DFT results

r²SCAN+rVV10 predicts that Cu3IS3Te [R3m] has a bulk modulus of 58 GPa.
DFT (r2SCAN) gives CaO6Sr3Ti [I4mm] a formation energy of -3.20 eV/atom.
DFT (r2SCAN) gives K2MgC4 [I-42d] a formation energy of 0.16 eV/atom.
r²SCAN+U gives FeSbO4 [P2/c] a formation energy of -1.63 eV/atom.
r²SCAN+D4 predicts that P3N3Cl3F3 [Cmc21] has a net magnetic moment of 0.00 μB/atom.
r²SCAN+U predicts that O5V3 [Cmc2_1] has a largest atomic moment of 1.43 μB, a magnetisation of 0.65 T and a lead of parallel spins over the best other order of 9 meV per magnetic atom. Experimentally, O5V3 (P2/c) has an ordered moment of 1.05 μB (for V, 1.5 K, neutron powder diffraction).
DFT (r2SCAN) predicts that CeHgMg2 [P4/nmm] has a largest atomic moment of 1.02 μB and a size of the spin polarisation at Fermi level of 20 %.
r²SCAN+U+rVV10 predicts that F4V [P2_1/c] has a volume of 12.1 Å³/atom. Measurements on F4V (P21/c) find a volume of 12.83 Å³/atom (diffraction).
PBE0 predicts that F6PoRb2 [I4/m] has a formation energy of -2.56 eV/atom.
r²SCANh gives CsO8P2Ru [C2/m] a calculated band gap of 1.98 eV.
DFT (r2SCAN) gives AsEuGeIr2 [P4/nmm] a calculated band gap of 0.00 eV.
DFT (r2SCAN) gives ordered LiSr0.5Ca1.5 [P6/mmm] a volume of 41.2 Å³/atom.
diffusion Monte Carlo on cohesion (with LDA's fixed nodes, against r²SCAN) predicts that wurtzite BeO [P6_3mc] has a correction by diffusion Monte Carlo to the cohesive energy of -0.18 eV per atom.
a fit to the RPA's screening (on r²SCAN's bands) gives BN [P6_3/mmc] an inverse range of the screening of 1.40 Å⁻¹.
DFT (r2SCAN) predicts that double perovskite La2O6RhZn (remark: the magnetic order is undecided) has a largest atomic moment of 0.52 μB, a magnetisation of 0.09 T and a lead of parallel spins over the best other order of 1 meV per magnetic atom.
r²SCAN+D4 gives Br8Nb3 [P3m1] a volume of 26.7 Å³/atom. Experimentally, Br8Nb3 (R-3m) has a volume of 25.64 Å³/atom (diffraction).
DFT-PBE gives CeCo7Nb [R-3m] a largest atomic moment of 1.41 μB, a magnetisation of 0.61 T and a size of the spin polarisation at Fermi level of 52 %.
DFT (r2SCAN) predicts that CsZnMnF6 [Imma] has a largest atomic moment of 3.26 μB, a magnetisation of 0.00 T and a lead of parallel spins over the best other order of -33 meV per magnetic atom.
DFT (r2SCAN) predicts that Ba3GeO5 [I4/mcm] (nonmagnetic calculation) has a volume of 17.3 Å³/atom.
DFT (r2SCAN) gives AgBa2O3 [Immm] an energy to give off O2 of 2.45 eV per molecule and a mass that the first step gives off as O2 of 3.7 %.
hybrid DFT (HSE06) predicts that 2H-Te2W [P6_3/mmc] has a calculated band gap of 1.48 eV. When Te2W (1T' monolayer, Pmn21) is measured, the band gap is 0.06 eV (monolayer, film, ARPES).
DFT-PBE gives CaO5Sc3 [Cmcm] a formation energy of -3.27 eV/atom.
DFT (r2SCAN) gives GeLiRu [P-3m1] a density of 7.51 g/cm³, an energy above competing phases of 43 meV/atom, a cohesive energy of 4.20 eV/atom and a states at Fermi level of 0.45 per eV per atom.
r²SCAN+rVV10 gives guanajuatite (Bi2Se3) a net magnetic moment of 0.00 μB/atom.
r²SCAN+U predicts that LuCoI4F [P-42c] (remark: the magnetic order is undecided) has a largest atomic moment of 2.62 μB, a magnetisation of 0.00 T and a lead of parallel spins over the best other order of 0.0 meV per magnetic atom.
r²SCAN+rVV10 predicts that Cs2CuPdCl5 [P4/mmm] has a formation energy of -1.46 eV/atom.
PBEsol+DMFT at 600 K, paramagnetic predicts that MnNaS2 [C2/m] (kelvin: 600) has a gap of the paramagnet by DMFT of 0.7 eV, a paramagnet's largest lasting local moment along one axis by DMFT of 4.1 μB and a largest instantaneous local moment along one axis by DMFT of 4.16 μB.
DFT (r2SCAN) predicts that Ba3Lu2O6 [I4/mmm] has a formation energy of -3.27 eV/atom.
DFT (r2SCAN) gives ZrRuGe [Ima2] a density of 8.89 g/cm³, an energy above competing phases of -113 meV/atom, a cohesive energy of 6.14 eV/atom and a states at Fermi level of 0.34 per eV per atom.
DFT (r2SCAN) gives NTlZr2 MAX phase a volume of 17.7 Å³/atom.
the filling of voids (a learned potential's choice of filling) gives Cu2GdO4 [C2/c] (element: Li) a Li atoms taken up per formula unit of 2.
mBJ gives CaPbSr [Pnma] a calculated excess of the least direct gap over the band gap in mBJ of 0.00 eV.